Computed values

Measurements on unstrained CdTe (cubic, F-43m) find a band gap of 1.44 eV (direct). According to GW (G0W0 from PBE), zinc-blende cadmium(II) telluride ([111] axis strained by +1%, remaining dimensions unchanged) has a calculated band gap of 1.41 eV.
At the MACE-MPA-0 (machine-learned potential) level, ordered Si0.25Ge0.75 (space group P-6m2) (uniaxial [1-100] strain of -1%) shows an energy relative to the unstrained cell of 0.843 meV/atom and a uniaxial stress, positive in tension of -1.189 GPa.
According to PET-OMat-S (machine-learned potential), an isolated sheet of gallium(III) antimonide (remark: without LO-TO splitting) has a highest zone-center phonon frequency of 236 cm⁻¹.
According to PET-OMat-S (machine-learned potential), ordered Al0.5Ga0.5As (space group Cm) (Cm site ordering, fraction of unlike pairs = 50%) has a formation energy of -0.40 eV per atom.
At the DFT-PBE level, cubic sodium metatantalate (uniaxial [001] strain of +3%) shows an energy relative to the unstrained cell of 13.23 meV/atom and a uniaxial stress, positive in tension of 10.83 GPa.
At the Stillinger-Weber (force field) level, ordered HgSe0.5Te0.5 (space group P-4m2) ([110], [001] shear strain component = +1.8%) (remark: without LO-TO splitting) shows a highest zone-center phonon frequency of 205 cm⁻¹.
According to optB88-vdW, LiPb2O6I (space group Fm-3m) has a mean electron effective mass of 0.79 electron masses.
At the DFT (r2SCAN) level, a sheet of SnTa2S4Se2 shows a work function of 5.35 eV.
According to PBE0@PBE, BiAsN2F2 (space group C2/c) ([001], [010] shear strain component = +3%) (remark: doubtful: the k-points may have missed a band edge, or a crossing of bands) has a calculated band gap of 3.83 eV.
In the lab, unstrained GaAs (F-43m) shows a volume of 22.59 Å³/atom (diffraction). At the GFN1-xTB (tight binding) level, ZB gallium monoarsenide (-2.4% biaxial strain parallel to (001)) shows a volume of 23.5 Å³ per atom.
At the AM05 level, Pb6C5Ge (space group P3m1) (remark: doubtful: it includes the strain energy of another functional's geometry) shows a formation energy of 1.38 eV per atom.
According to SevenNet-l3i5 (machine-learned potential), HfTi2NbSi8 (space group Amm2) has a lowest optical phonon at the zone centre (negative if imaginary) of 117.5 cm⁻¹.
According to PBE+U, Rb5GdMo4O16 (space group P2/m) has a largest spin moment on one atom of 6.840 μB.
At the PBE+D3(BJ) level, BiSb3STe5 (space group R3m) shows a formation energy of -0.17 eV per atom.
At the DFT-PBE level, ordered InP0.5As0.5 (space group P3m1) shows a density of 4.975 g/cm³, a mean distance to the nearest neighbour of 2.610 Å, a lattice constant a of 4.285 Å, a lattice constant c of 7.044 Å and a mean distance from the In site to its 4 nearest neighbours of 2.630 Å.
At the TPSS level, AlB2-type hafnium diboride shows a density of states within about 0.2 eV of the Fermi level of 0.092 states/eV per atom.